formula	space group	system	functional	remark	result	observed
rock-salt tin monophosphide	-	-	DFT (PBEsol)	-	DOS within ~0.2 eV of EF 0.316 states/eV per atom; Fermi velocity averaged over the Fermi surface 14.04 10⁵ m/s; isotropically averaged Drude plasma energy 8.916 eV; direction-averaged ρλ 8.856 10⁻¹⁶ Ω m²	-
B11 AuTi	P4/nmm	-	r2SCAN meta-GGA	-	ρph(300 K) in the ab plane 12.86 μΩ-cm; 300 K lattice-scattering resistivity along c 32.80 μΩ-cm; EPC constant λ 0.248; electron mean free path λ (300 K) 8.925 nm	-
NiAs-type PtSn	P63/mmc	-	r2SCAN meta-GGA	-	ρλ perpendicular to the c-axis 8.575 10⁻¹⁶ Ω m²; c-axis resistivity–mean free path product 16.09 10⁻¹⁶ Ω m²	-
α-alane (aluminum trihydride)	-	(0001) in-plane biaxial strain of -0.75%	DFT (PBE)	-	calculated smallest valence-to-conduction band gap at the same k-point 2.336 eV	unstrained AlH3 (R-3c): optical gap = 3.72 eV (powder, UV-vis diffuse reflectance absorption edge)
wurtzite zinc monoxide	-	(0001) in-plane biaxial strain of +1.2%	PBE+D3(BJ)	-	orientationally averaged effective hole mass (harmonic average) 0.492 m_e; energy difference ΔE with respect to the unstrained lattice 1.928 meV/atom; average in-plane normal stress (+ tensile, − compressive) 1.992 GPa	unstrained ZnO (wurtzite, P63mc): hole mass = 0.59 m_e
tetragonal Al₄CuIr	I422	-	DFT (PBE)	-	DOS within ~0.2 eV of EF 0.361 states/eV per atom	-
cubic red copper oxide	Pn3̄m	at 8 gigapascals	DFT-LDA	-	calculated smallest valence-to-conduction band gap at the same k-point 0.657 eV	Cu2O (Pn-3m) at ambient pressure: band gap = 2.17 eV
hexagonal CuPt	P6̄m2	-	PBEsol+SOC	-	volume 13.4 Å3/atom	-
NaCl-type rubidium hydride	-	-	DFT (PBE)	without LO-TO splitting	highest optical phonon frequency at Γ 396 cm^-1	-
zinc-blende germanium carbide	F4̄3m	-	DFT-LDA	-	Debye temperature (elastic) 740.8 K	-
cubic Ni₄LuY₃Sb₄	P4̄3m	-	PET-OMAD-S (machine-learned potential)	-	bulk modulus B 97 GPa	-
rutile germanium(IV) oxide	P4₂/mnm	at 3 gigapascals	DFT (PBEsol)	-	Debye temperature (elastic) 728.7 K	GeO2 (rutile, P42/mnm) at ambient pressure: Debye temperature = 773.3 K (293 K, from elastic constants, Hill average of single-crystal elastic constants, ultrasonic pulse)
tetragonal CdTi	P4/nmm	-	r2SCAN meta-GGA	-	calculated electronic band gap 0.00 eV	-
rock-salt caesium fluoride	-	-	DFT (PBEsol)	-	ν (Hill average) 0.319; longitudinal wave velocity of the polycrystalline aggregate 2.884 km s⁻¹; polycrystalline shear wave velocity 1.489 km s⁻¹; Debye temperature (elastic) 167.0 K	Poisson's ratio = 0.318 (Voigt-Reuss-Hill average of Haussühl's measured elastic constants), Debye temperature = 245 K
zinc-blende BP	F-43m	-1.2% biaxial strain in the (001) plane	WC	-	orientationally averaged effective hole mass (harmonic average) 0.278 m_e	-
zinc-blende indium monophosphide	-	-	LAK	-	volume 26.7 Å3/atom	volume = 25.41 Å³/atom (diffraction)